Computed values

| Compound | Space group | Case | Theory | Result | lab value |
|---|---|---|---|---|---|
| Ag | Fm-3m | - | optB88-vdW | volume 18.0 Å³/atom | volume = 17.05 Å³/atom (293 K, diffraction) |
| Ga4AsSb3 | Cm | at 0.5 GPa | r2SCAN meta-GGA | volume 27.0 Å³/atom | - |
| ordered W0.75Mo0.25S2 | #44 | +2% biaxial strain in (010), no Poisson relaxation | r2SCAN meta-GGA | calculated smallest direct gap 1.559 eV | W0.75Mo0.25S2 (alloy, P63/mmc): band gap = 2.27 eV (1 layer, 300 K, scanning tunnelling spectroscopy) |
| MnFeCo6 | #123 | -0.8% [110] uniaxial strain | MACE-MPA-0 (machine-learned potential) | energy relative to the unstrained cell 0.339 meV/atom; uniaxial stress, positive in tension -1.256 GPa | - |
| Bi2Sb2SeTe5 | - | nanosheet | HSE06+D3(BJ) | calculated smallest direct gap 1.343 eV | - |
| MgBr2 | #166 | - | DFT-LDA | calculated band gap 4.06 eV | MgBr2 (P-3m1): band gap = 8.2 eV |
| TiCu | #166 | - | DFT-LDA | volume 13.2 Å³/atom | TiCu (P4/mmm): volume = 14.08 Å³/atom (diffraction) |
| ordered CoGe0.25Si0.75 | #4 | +1.5% [001] uniaxial strain | GFN1-xTB (tight binding) | volume 11.7 Å³/atom | - |